First-principles data

Task: estimate the rigid-ion Morse (force field) result for SrMgO2 in Pnma.
Answer: volume 13 Å3/atom

Q: What does PET-OMat-S+D3(BJ) (machine-learned potential) give for Mg2SnSiN4 in I-4?
A: The volume is 12 Å3/atom.

Q: What does PET-OMat-S (machine-learned potential) give for WP in #109?
A: The volume is 15 Å3/atom.
Experiment gives WP (Pnma) a volume of 14.39 Å³/atom (diffraction).

Task: estimate the GGA-PBE result for TiSiC2 in #160.
Answer: volume 12 Å3/atom